crystal & symmetry & case & measured & functional & remark & result \\
\hline
orthorhombic ScAuCu & Cmcm, orthorhombic & on the lattice of ScNiCu & - & DFT-PBEsol & - & density of electronic states g(E) within roughly 0.2 eV on either side of the Fermi level 0.475 states/eV per atom; Drude plasma energy ħω_p averaged over directions 5.147 eV; ρ$_{0λ}$ averaged over transport directions 11.49 10⁻¹⁶ Ω m² \\
chalcopyrite CdSiP$_{2}$ & - & - & - & BLYP & without LO-TO splitting & highest optical phonon frequency at Γ 431 cm^-1 \\
trigonal Mg$_{6}$Rh$_{2}$Pd & P-3m1, trigonal & - & - & r2SCAN+SOC & - & mean atomic volume 16.7 Å³ per atom \\
monoclinic ordered ZnSiP$_{0.5}$As$_{1.5}$ & C2, monoclinic & +1% biaxial strain in the (001) plane & - & DFT-r2SCAN & - & theoretical E$_{g}$ 1.39 eV \\
tetragonal SrRu$_{2}$SiP & I4mm, tetragonal & - & - & DFT-PBEsol & without LO-TO splitting & highest optical phonon frequency at Γ 387 cm^-1 \\
cubic KLiRbIrH$_{6}$ & F-43m, cubic & - & - & DFT-r2SCAN & - & formation energy per atom -0.34 eV/atom \\
rhombohedral SiZrCN & R3m, rhombohedral & - & - & DFT-r2SCAN & - & mass per unit volume 5.888 g/cm^3; average distance from each atom to its closest neighbor 2.091 Å; unit-cell parameter a 3.020 Å; cell length c 15.57 Å; mean Si-site bond distance (CN = 6) 2.047 Å \\
tetragonal CoPt$_{4}$ & I4/m, tetragonal & - & - & DFT-r2SCAN & without LO-TO splitting & highest optical phonon frequency at Γ 178 cm^-1 \\
monoclinic TaSi$_{4}$C$_{3}$Ge$_{2}$ & Cm, monoclinic & - & - & DFT-r2SCAN & without LO-TO splitting & highest optical phonon frequency at Γ 874 cm^-1 \\
cubic BaSrAgBi & F-43m, cubic & - & - & DFT-PBEsol & - & formation energy per atom -0.64 eV/atom \\
monoclinic ScTeBr & C2/m, monoclinic & - & - & MACE-MPA-0+D3(BJ) (machine-learned potential) & - & formation energy per atom -1.44 eV/atom \\
CaYRu2Si2 & P4mm & - & - & DFT-r2SCAN & - & ρλ along the c-axis 32.86 10⁻¹⁶ Ω m² \\
PbP & P-3m1 & - & - & optB86b-vdW & doubtful & density of electronic states g(E) within roughly 0.2 eV on either side of the Fermi level 0.543 states/eV per atom \\
Sr6SeSTe4 & #12 & - & - & rMS-RPBEl & doubtful: it includes the strain energy of another functional's geometry & mixing enthalpy with respect to P-3m1 Sr$_{3}$SeTe$_{2}$ and P-3m1 Sr$_{3}$STe$_{2}$ 1.031 meV per atom \\
tetragonal ordered Sc$_{0.25}$In$_{0.25}$Al$_{0.5}$N & P-4m2, tetragonal & -1.2% biaxial strain in the (100) plane & - & DSH & - & theoretical lowest direct band-gap energy E$_{dir}$ 3.570 eV \\
triclinic AgBi$_{3}$S$_{6}$ & P-1, triclinic & - & - & PET-OMat-S (machine-learned potential) & without LO-TO splitting & highest optical phonon frequency at Γ 307 cm^-1 \\
monoclinic C$_{2}$F$_{4}$ & P2$_{1}$/c, monoclinic & at 2 GPa & - & rVV10 & - & mean atomic volume 11.0 Å³ per atom \\
GeS2 & I-42d & at 6 GPa & GeS2 (I-42d) at ambient pressure: volume = 22.88 Å³/atom (diffraction) & DFT (LDA) & - & mean atomic volume 18.8 Å³ per atom \\
rhombohedral Mg$_{2}$Zn$_{3}$Al & R-3m, rhombohedral & +1.6% biaxial strain in the (0001) plane & - & DFT-PBEsol & doubtful: the k-mesh, or the interpolation on it, may be too coarse; without LO-TO splitting & highest optical phonon frequency at Γ 352 cm^-1 \\
Nb3WO8 & Pm-3m & - & - & DFT-r2SCAN & without LO-TO splitting & highest optical phonon frequency at Γ 549 cm^-1 \\
orthorhombic TaNb$_{2}$VN$_{4}$ & Pmm2, orthorhombic & - & - & DFT-PBEsol & without LO-TO splitting & highest optical phonon frequency at Γ 622 cm^-1 \\
monoclinic CuCdGaS$_{3}$ & Cm, monoclinic & on the lattice of CuCdAlS3 & - & DFT-r2SCAN & - & theoretical E$_{g}$ 0.61 eV \\
trigonal Sr$_{2}$LaFe$_{2}$RuO$_{9}$ & P-3m1, trigonal & - & - & DFT-PBEsol & - & mean atomic volume 11.4 Å³ per atom \\
monoclinic NbVB$_{8}$ & C2/m, monoclinic & - & - & DFT-HSE06 & - & mean atomic volume 8.4 Å³ per atom \\